Crystal & Space group & System & Functional & Remark & Cell volume per atom [A^3/atom] & expt. \\
\hline
NaNi$_{2}$Ga & #194 & - & HSE & - & 18.1 & - \\
Tl$_{2}$YBiS$_{4}$ & #10 & - & AM05 & - & 26.4 & - \\
Cs$_{3}$H$_{2}$F & #69 & - & r²SCAN & - & 30.1 & - \\
ZrMo$_{2}$C$_{2}$ & #71 & - & PET-MAD-S 1.6 (machine-learned potential) & - & 13.2 & - \\
Ba2Au2Zn & C2/m & -0.8% biaxial strain in the (001) plane & HSE & - & 31.0 & - \\
S & R-3m & at 1.5 GPa & r²SCAN+D3(BJ) & - & 20.2 & S (Fddd) at ambient pressure: volume 25.78 Å³/atom (diffraction) \\
C$_{3}$H$_{3}$BrN$_{2}$O$_{3}$ & #11 & (001) in-plane biaxial strain of -1% & rVV10 & - & 11.5 & - \\
TaPdTe$_{4}$ & #8 & - & r²SCAN+rVV10 & - & 26.7 & - \\
CoIr$_{3}$ & #221 & (001) in-plane biaxial strain of -1.2% & SCAN+rVV10 & - & 12.5 & - \\
Ba2CN2H2 & P-3m1 & - & HSE & - & 20.5 & - \\
TeAsBr & #156 & - & SCAN+rVV10 & - & 28.6 & - \\
FeSn$_{2}$TaO$_{8}$ & #71 & - & GGA-PBEsol & not the ground state & 11.7 & - \\
SrPt$_{4}$Sn & #216 & - & BEEF-vdW & - & 19.9 & - \\
Zn$_{4}$Si$_{3}$GeO$_{12}$ & #2 & under 10 GPa pressure & rigid-ion Morse (force field) & - & 8.4 & - \\
W$_{3}$Au & #223 & - & AM05 & - & 15.8 & - \\
Rb$_{2}$PbHfSe$_{4}$ & #1 & - & GGA-PBEsol & - & 29.5 & - \\
Mo$_{4}$IrRhCu$_{2}$ & #123 & (001) in-plane biaxial strain of -1.5% & PET-MAD-S 1.6 (machine-learned potential) & - & 13.9 & - \\
Y$_{4}$N$_{2}$STe$_{2}$ & #12 & under uniaxial strain of -1.6% in the [001] direction & HSE & - & 23.9 & - \\
C$_{18}$H$_{12}$P$_{4}$ & #2 & - & HSE06+D3 & - & 13.2 & - \\
In$_{2}$Al$_{5}$P$_{3}$As$_{4}$ & #160 & under 4 GPa pressure & MACE-MPA-0+D3(BJ) (machine-learned potential) & - & 22.1 & - \\
LiPbBr$_{3}$ & #221 & - & SCAN0 & - & 40.4 & - \\
CuAl2O4 & Fd-3m & at 3 GPa & PET-OMat-S (machine-learned potential) & - & 9.5 & CuAl2O4 (Fd-3m) at ambient pressure: volume 9.33 Å³/atom (diffraction) \\
PuRhIn & P-62m & - & GGA-PBEsol & not the ground state & 20.6 & - \\
SrRhO$_{6}$Br & #149 & - & r²SCAN & - & 13.4 & - \\
TiCoRhSi & #65 & under 10 GPa pressure & GGA-PBEsol & - & 12.0 & - \\
TiO$_{2}$ & #160 & - & vdW-DF-cx & - & 11.2 & TiO2 (P42/mnm): volume 10.41 Å³/atom (diffraction) \\
Rb2K2AuBr2Cl & P2/m & +3.6% biaxial strain in the (001) plane & r²SCAN & - & 38.9 & - \\
CdHg4Se2Te3 & I-4m2 & - & r²SCAN & - & 33.1 & - \\
Ag$_{2}$GeSiTe$_{4}$ & #42 & under uniaxial strain of +2% in the [001] direction & PET-OMat-S (machine-learned potential) & - & 32.2 & - \\
CoPt3 & Pm-3m & +0.5% uniaxial strain along [001] & GGA-PBEsol & - & 14.0 & unstrained CoPt3 (Pm-3m): volume 14.06 Å³/atom (diffraction) \\
Sr$_{2}$IrGe & #160 & - & HSE & - & 33.4 & - \\
Sc$_{2}$Si$_{4}$O$_{11}$ & #2 & under 6 GPa pressure & r²SCAN+rVV10 & - & 12.8 & - \\